Calculated properties

r2SCAN run on Na2CoMnO4 (Imma) finished: formation energy from the elements = -1.74 eV per atom
r2SCAN run on Sr(SCN)2 (C2/c) finished: formation energy from the elements = -0.56 eV per atom
r2SCAN+U run on BaFeSi2O6 (I4/m) finished: formation energy from the elements = -2.90 eV per atom
r2SCAN run on palladium antimonide PdSb (P2_13) finished: formation energy from the elements = -0.19 eV per atom
r2SCAN+rVV10 run on Cs2CuCo(CN)6 (Fm-3m) finished: formation energy from the elements = -0.06 eV per atom
r2SCAN+rVV10 run on vanadium iodide VI2 (Pnma) finished: formation energy from the elements = -0.81 eV per atom [lab value: VI2 (hexagonal, P-3m1): formation enthalpy = -263.59 kJ/mol (298 K)]
r2SCAN+rVV10 run on KNaAu2O4 (Amm2) finished: formation energy from the elements = -0.91 eV per atom
r2SCAN run on zircon-type ScPO4 (I41/amd) finished: formation energy from the elements = -3.16 eV per atom
r2SCAN+U run on rubidium sodium manganese fluoride Rb2NaMn3F12 (P-1) finished: formation energy from the elements = -2.96 eV per atom
r2SCAN run on BaSiB2O6 (Cc) finished: formation energy from the elements = -2.91 eV per atom
r2SCAN run on Li2CaGeO4 (Pmn2_1) finished: formation energy from the elements = -2.44 eV per atom
r2SCAN run on cobalt iron chromium sulfide CoFeCr4S8 (F-43m) finished: formation energy from the elements = -0.93 eV per atom
r2SCAN run on zinc gallium titanium nitride ZnGaTiN3 (R3m) finished: formation energy from the elements = -0.87 eV per atom
r2SCAN run on europium titanium oxide Eu2Ti2O7 (C2/m) finished: formation energy from the elements = -3.26 eV per atom [lab value: Eu2Ti2O7 (Fd-3m): formation enthalpy = -3647 kJ/mol (powder, 298.15 K, oxide melt solution calorimetry)]
r2SCAN run on zirconium hydride ZrH (Pm-3) finished: formation energy from the elements = -0.42 eV per atom
PBE run on lithium manganese sulfide Li2MnS2 (Ibam) finished: formation energy from the elements = -1.04 eV per atom